Formula & Space group & System & Method & Theoretical band gap [eV] & expt. \\
\hline
KBiSe2 & No. 127 & on the lattice of KAuSe2 & MS1 & 0.00 & unstrained KBiSe2 (R-3m): band gap 1.09 eV (powder, diffuse reflectance) \\
NaLi2AgI4 & No. 40 & - & HSE06 & 3.89 & - \\
SrCaAg2AsP & No. 164 & +3% biaxial strain in the (0001) plane & HSE06 & 0.43 & - \\
MgMn4Se2Te3 & No. 119 & spins alternating (110) planes & GW (G0W0@r2SCAN) & 3.23 & - \\
CaIn2Te4 & No. 97 & -4.5% biaxial strain in the (001) plane, other dimensions held & HSEsol & 1.18 & - \\
CuC2N3 & Cmcm & - & DD-r2SCANH & 4.24 & - \\
lead thiosilicate & No. 40 & - & HSE06 & 2.54 & - \\
KAuCl4 & P21/c & - & LDA & 1.15 & - \\
UPtSn & No. 189 & +1.5% uniaxial strain along [1-100], other dimensions held & PBEsol & 0.00 & - \\
hexagonal Al4SiC4 & - & -3% biaxial strain in the (0001) plane, other dimensions held & WC & 0.94 & unstrained Al4SiC4 (hexagonal, P63mc): band gap 2.4 eV (single crystal, UV-Vis-NIR transmittance) \\
Rb2Li2ZrS4 & No. 5 & - & HSE06 & 1.39 & - \\
Li2AuBi & No. 63 & - & PBEsol & 0.00 & - \\